DFT results

| Formula | Space group | System | Method | Remark | Result | observed |
|---|---|---|---|---|---|---|
| AgBr₁₂Ta₂ | P1̄, No. 2 | - | vdW-DF3-opt2 | - | density of states within about 0.4 eV of the Fermi level 0.367 states/eV per atom | - |
| IrSe₄Sn | P1̄, No. 2 | - | rVV10 | - | density of states within about 0.4 eV of the Fermi level 0.652 states/eV per atom | - |
| C₆NbZr₅ | P3̄m1, No. 164 | - | SG4 | - | density of states within about 0.4 eV of the Fermi level 0.226 states/eV per atom | - |
| C₆HfTa₂V₃ | P4mm, No. 99 | - | SCAN | - | density of states within about 0.4 eV of the Fermi level 0.511 states/eV per atom | - |
| AlAuZr | Amm2, No. 38 | - | r2SCAN | doubtful: the cells may differ in a second way, such as a distortion that only some of them made, so their differences needn't come from the stated change | density of states within about 0.4 eV of the Fermi level 0.559 states/eV per atom | - |
| N₂STa₃ | P6₃/mmc, No. 194 | - | WC | - | density of states within about 0.4 eV of the Fermi level 0.513 states/eV per atom | - |
| ordered Hf₀.₅Zr₁.₅Sb | P1, No. 1 | - | HSE06 | - | density of states within about 0.4 eV of the Fermi level 0.510 states/eV per atom; energy of mixing from Zr2Sb and Hf2Sb in the I4/mmm structure -1.757 meV/atom | - |
| MoTaW₄ | P1̄, No. 2 | - | PBEsol | - | density of states within about 0.4 eV of the Fermi level 0.408 states/eV per atom; highest zone-centre vibration of the computed cell 252.2 cm⁻¹ | - |
| Cl₅Cs₂Zn | P4/mmm, No. 123 | - | PBEsol | - | density of states within about 0.4 eV of the Fermi level 1.070 states/eV per atom; elastic constant C11 11.07 GPa; elastic constant C12 15.54 GPa; elastic constant C13 10.66 GPa; elastic constant C33 34.11 GPa; elastic constant C44 9.69 GPa | - |
| spinel MgO₄V₂ | - | +3% equibiaxial strain in (001) | LDA (VWN) | not the ground state | density of states within about 0.4 eV of the Fermi level 0.672 states/eV per atom; spin polarisation near the Fermi level 67.29 %; largest spin moment on one atom 1.508 μB | MgO4V2 (Fd-3m): ordered moment 0.47 μB (for V, the component along c, at a low temperature, by neutron diffraction, on a single crystal) |
| FeSn2 | I4/mcm | - | PBEsol+SOC | not the ground state | density of states within about 0.4 eV of the Fermi level 0.672 states/eV per atom; largest spin moment on one atom 1.820 μB; largest orbital moment on one atom, in size 0.059 μB | ordered moment 1.64 μB (C16 (CuAl2 type), for Fe, 5 K) |
| Al₈CoFeTi₂ | I4/mmm, No. 139 | - | HISS | - | density of states within about 0.4 eV of the Fermi level 0.271 states/eV per atom; spin polarisation near the Fermi level 14.98 %; largest spin moment on one atom 1.737 μB | - |
| mercury peroxide (HgO₂) | Pa3̄, No. 205 | - | BLYP | - | density of states within about 0.4 eV of the Fermi level 0.318 states/eV per atom | - |
| SrCa3Ru4P4 | I4mm | - | HSE06 | - | density of states within about 0.4 eV of the Fermi level 0.398 states/eV per atom | - |
| ZrTaC2 | P4mm | on the lattice of TiTaC2 | r2SCAN | - | density of states within about 0.4 eV of the Fermi level 0.237 states/eV per atom | - |
| Hf₃NbPd₈ | C2/m, No. 12 | at the lattice parameters of NbV₃Pd₈ | vdW-DF | - | density of states within about 0.4 eV of the Fermi level 0.533 states/eV per atom | - |
| Al₂GaN₃Zr₆ | C2/m, No. 12 | - | r2SCAN | - | density of states within about 0.4 eV of the Fermi level 0.353 states/eV per atom; highest zone-centre vibration of the computed cell 512.6 cm⁻¹; energy of mixing from Zr2GaN and Zr2AlN in the R-3m structure 4.231 meV/atom | - |
| AgInSSe | Pm, No. 6 | - | LDA | - | density of states within about 0.4 eV of the Fermi level 0.097 states/eV per atom | - |
| Pt₆Si₄Zr | P6̄m2, No. 187 | at the lattice parameters of ZrNi₆Si₄ | r2SCAN+rVV10 | doubtful: the average over energy may be far from the value at the Fermi level itself, and can even change the other way | density of states within about 0.4 eV of the Fermi level 0.314 states/eV per atom | - |
| Be₂Ru | P6₃/mmc, No. 194 | - | PBEsol | - | density of states within about 0.4 eV of the Fermi level 0.619 states/eV per atom | - |
| Au₄CaPd₆Y | Immm, No. 71 | - | PBEsol | - | density of states within about 0.4 eV of the Fermi level 0.524 states/eV per atom; shear modulus (Hill average) 54.41 GPa; Young's modulus (Hill average) 144.6 GPa; highest zone-centre vibration of the computed cell 268.6 cm⁻¹; Poisson's ratio (Hill average) 0.329; longitudinal speed of sound in a polycrystal 4.266 km/s | - |
| ZrTa5 | P2/m | - | r2SCAN | - | density of states within about 0.4 eV of the Fermi level 1.338 states/eV per atom; highest zone-centre vibration of the computed cell 180.3 cm⁻¹ | - |
| FePt₃ | P4/mmm, No. 123 | - | r2SCAN-L | - | density of states within about 0.4 eV of the Fermi level 0.915 states/eV per atom; largest spin moment on one atom 3.358 μB | FePt3 (Cu3Au type, Pm-3m): ordered moment 3.3 μB (for Fe, atomically ordered, neutron diffraction) |
| Fe₃ScTaTi | I4/mmm, No. 139 | - | r2SCAN+rVV10 | - | density of states within about 0.4 eV of the Fermi level 0.458 states/eV per atom; energy of mixing from ScTi2Fe3 and ScTa2Fe3 in the P4/mmm structure -20.91 meV/atom | - |
| GeNb₅ | P2/m, No. 10 | - | r2SCAN+SOC | - | density of states within about 0.4 eV of the Fermi level 0.794 states/eV per atom | - |
| ordered SrScIn₀.₇₅Ga₀.₂₅ | I4mm, No. 107 | ε_[110] = +1%, uniaxial | LDA | - | density of states within about 0.4 eV of the Fermi level 0.795 states/eV per atom | - |
| Fe₂Nb₉Ru | C2/m, No. 12 | +1% equibiaxial strain in (001) | r2SCAN | - | density of states within about 0.4 eV of the Fermi level 0.693 states/eV per atom; energy relative to the unstrained cell 2.944 meV/atom; mean in-plane stress, positive in tension 2.869 GPa | - |
| AuNi₅ | Cmmm, No. 65 | - | r2SCAN | - | density of states within about 0.4 eV of the Fermi level 1.111 states/eV per atom; spin polarisation near the Fermi level -72.91 %; largest spin moment on one atom 0.786 μB | - |
| Al₄As₃Ga₂N₃ | Cm, No. 8 | - | r2SCAN | - | density of states within about 0.4 eV of the Fermi level 0.050 states/eV per atom | - |
| Ta2NbOs3Rh6 | C2/m | - | PBEsol | - | density of states within about 0.4 eV of the Fermi level 0.687 states/eV per atom; shear modulus (Hill average) 174.0 GPa; Young's modulus (Hill average) 440.4 GPa; highest zone-centre vibration of the computed cell 241.1 cm⁻¹; energy of mixing from TaOsRh2 and NbOsRh2 in the P4/mmm structure -0.054 meV/atom; Poisson's ratio (Hill average) 0.265 | - |
| Mo₂Nb₃Ru | P4/mmm, No. 123 | - | SCAN+rVV10 | - | density of states within about 0.4 eV of the Fermi level 0.581 states/eV per atom | - |
| Ba₃Hf₂P₆Ti | C2/m, No. 12 | - | optB88-vdW | - | density of states within about 0.4 eV of the Fermi level 0.253 states/eV per atom; energy of mixing from BaTiP2 and BaHfP2 in the R-3m structure 5.665 meV/atom | - |